Calculations on trigonal GaAlB2N4(11-20) [P3m1, no. 156] (t_film = 5.8 Å) with PBE0@PBE yield a CBM depth below vacuum of 2.34 eV. Calculations on 3R-tungsten disulfide with PBE+D3(BJ) yield a unit-cell parameter a of 3.156 angstrom, a cell length c of 18.10 angstrom, a density ρ of 7.910 g/cc, an average nearest-neighbor distance of 2.408 angstrom and a mean interlayer distance of 6.033 angstrom. Experiment gives it a = 3.162, c = 18.5 Å (3R) and a density of 7.73 g/cm³ (3R). With r²SCAN, we obtain for WC-type tungsten mononitride(11-20) (t_film = 8.6 Å) a work function φ of 4.53 eV. In experiments on WN (phase not stated), the work function is 5 eV. Calculations on the (100) surface of SnSb [I-4m2] (9.1 Å film) with GGA-PBE yield a DOS near EF (about ±0.2 eV) of 0.437 states/eV per atom. Calculations on trigonal In2GaAl3P5N [P31m, no. 157] with GGA-PBE yield a calculated E_gap of 0.65 eV. Calculations on FeB-type manganese monoboride with GGA-PBEsol yield a cell volume per atom of 8.1 A^3/atom. Experiment gives it a volume of 8.59 Å³/atom (300 K, diffraction). Calculations on trigonal CaMgTe2(11-20) [P3m1, no. 156] (t_film = 9.5 Å) with LAK yield an E_vac − E_VBM of 5.69 eV. With MACE-MPA-0 (machine-learned potential), we obtain for NiZnAl4 [I422] a G_VRH of 41.68 GPa, a Young's modulus E in the Hill approximation of 110.8 GPa, a C11 of 164.1 GPa, a C12 of 91.05 GPa, a C13 of 66.25 GPa and a C33 of 194.2 GPa. Calculations on beta-quartz germanium dioxide [P6_222, no. 180] with GGA-PBE yield a calculated E_gap of 3.25 eV. As measured, GeO2 (rutile, P42/mnm) has a band gap of 4.68 eV (10 K, optical absorption). With r²SCAN, we obtain for the Pb_{Al} defect in rhombohedral Sc2InAlO6 [R3, no. 146] (1 of 4 replaced) a calculated largest energy gap near the Fermi level of 1.874 eV and a calculated HOMO-LUMO gap of 0.421 eV. Calculations on rhombohedral Al3GaO6 [R3, no. 146] with MACE-MPA-0+D3(BJ) (machine-learned potential) yield a maximum zone-centre vibrational frequency of the computational cell of 727.8 cm^-1. With GGA-PBE, we obtain for trigonal Te [P3221] a cell volume per atom of 35.0 A^3/atom. When it is measured, the volume is 33.99 Å³/atom (diffraction).